Simulation summary

## In2GaAlS6 (P-6m2)
GGA-PBEsol results
harmonic average of the effective mass of holes over crystal directions: 0.795 m0
G$_{Hill}$: 30.09 GPa
isotropic Young's modulus in the Voigt–Reuss–Hill (VRH) scheme: 80.52 GPa
C$_{11}$: 117.0 GPa
C$_{12}$: 82.74 GPa

## trigonal Sn$_{3}$Pb$_{3}$Si$_{2}$ (P3m1)
GGA-PBE results
cell length a: 4.590 angstrom
unit-cell parameter c: 15.21 angstrom
theoretical density: 6.185 g/cc
mean nearest-neighbour (NN) spacing: 2.765 angstrom
distance from silicon to the closest atom in its first coordination shell: 2.656 angstrom
maximum first-shell bond length around silicon: 2.783 angstrom

## monoclinic Cu$_{4}$SiCS$_{6}$ (C2)
PET-OMat-S+D3(BJ) (machine-learned potential) results
formation energy per atom: -0.15 eV/atom

## Sb$_{2}$SeTe$_{2}$, two-dimensional (2D) nanosheet, ε$_{biax}$ = +2.4% in plane
HSE06@PBE results
calculated band gap E$_{g}$: 1.03 eV

## tetragonal TiO$_{2}$ (P4$_{2}$/nmc)
optB88-vdW results
V/N: 10.0 A^3/atom
experiment: TiO2 (P42/mnm): volume = 10.41 Å³/atom (diffraction)

## orthorhombic FeNiB$_{2}$ (Pmn2$_{1}$), +2% (001) biaxial strain
GGA-PBEsol results
cell length a: 3.132 angstrom
lattice parameter b: 5.198 angstrom
unit-cell parameter c: 3.871 angstrom
theoretical density: 7.176 g/cc
mean nearest-neighbour (NN) spacing: 1.962 angstrom
distance from nickel to the closest atom in its first coordination shell: 2.084 angstrom

## PtSe2, sheet
revPBE results
EA: 4.36 eV

## BaTaTe3 (P63/mmc)
GGA-PBE results
electronic density of states near the Fermi level (within about 0.2 eV): 0.436 states/eV per atom

## tetragonal Hf$_{3}$Si$_{2}$ (P4/mbm)
DFT-LDA results
V/N: 17.2 A^3/atom

## marcasite-type RuSb2 (Pnnm), +1.5% biaxial strain in the (100) plane, other dimensions held
GGA-PBE results
remark: without LO-TO splitting
highest-frequency Γ mode without LO–TO splitting: 220 cm⁻¹

## orthorhombic EuAsP$_{9}$ (Cmc2$_{1}$)
PBE+U results
maximum local spin moment: 6.740 μ_B

## monoclinic ordered Hf$_{0.5}$Ti$_{0.5}$S$_{1.75}$Se$_{0.25}$ (Cm)
PBE0 results
calculated smallest valence-to-conduction band gap at the same k-point: 1.452 eV

## rhombohedral MgSiAs$_{2}$ (R$\bar{3}$m), +2% (0001) biaxial strain
GGA-PBEsol results
electronic density of states near the Fermi level (within about 0.2 eV): 0.468 states/eV per atom
mean Fermi velocity ⟨v$_{F}$⟩: 5.923 10⁵ m/s
E(ε) − E(0): 7.122 meV atom⁻¹
average in-plane stress (σ$_{xx}$ + σ$_{yy}$)/2 (tensile > 0): 2.866 GPa

## rhombohedral Fe$_{2}$Ni$_{5}$ (R$\bar{3}$m)
MACE-MPA-0 (machine-learned potential) results
V/N: 11.3 A^3/atom

## Y2Ti2O3S3 (P-4m2)
GGA-PBE results
electronic density of states near the Fermi level (within about 0.2 eV): 0.511 states/eV per atom
spin polarisation of the electronic states near the Fermi level: -12.30 %
maximum local spin moment: 0.171 μ_B

## monoclinic GeSn$_{2}$N$_{4}$ (P2$_{1}$/m), shear strain of +1.8% between the [100] and [010] directions
r2SCAN+D3(BJ) results
E(ε) − E(0): 0.538 meV atom⁻¹
shear stress τ: 0.636 GPa

## zinc-blende GaSb (F$\bar{4}$3m), cell parameters taken from AlSb
GGA-PBE results
bulk modulus B: 45 GPa
experiment: unstrained GaSb (F-43m): bulk modulus = 56 GPa (polycrystal, 298 K)

## WMoSe4 (P-3m1), +3% biaxial strain in the (0001) plane
GFN1-xTB (tight binding) results
E(ε) − E(0): 18.30 meV atom⁻¹
average in-plane stress (σ$_{xx}$ + σ$_{yy}$)/2 (tensile > 0): 4.814 GPa

## Mg2Zn3O5 (Imm2)
GGA-PBEsol results
calculated smallest valence-to-conduction band gap at the same k-point: 1.361 eV
experiment: Zn0.6Mg0.4O (alloy, wurtzite, P63mc): optical gap = 4.35 eV (film, 298 K, approximate, excitonic absorption edge, barrier layers, optical transmittance)

## 4H-ZnS
RPBE results
V/N: 21.0 A^3/atom
experiment: volume = 19.81 Å³/atom (4-layer polytype, diffraction)

## trigonal VSiC$_{2}$ (P3m1)
GGA-PBEsol results
theoretical density: 3.942 g/cc
mean nearest-neighbour (NN) spacing: 1.902 angstrom
cell length a: 3.101 angstrom
unit-cell parameter c: 15.64 angstrom
average distance from the V site to its 4 nearest neighbors: 1.946 angstrom

## NiCr2Sn2 (Pnma)
GGA-PBE results
net magnetic moment μ: 0.00 μ_B/atom

## ZnGeCl$_{6}$, two-dimensional (2D) nanosheet
DFT-LDA results
E$_{vac}$ − E$_{VBM}$: 7.84 eV

## AlGa4PAs4 (Cm)
HSE06@PBE results
calculated band gap E$_{g}$: 1.46 eV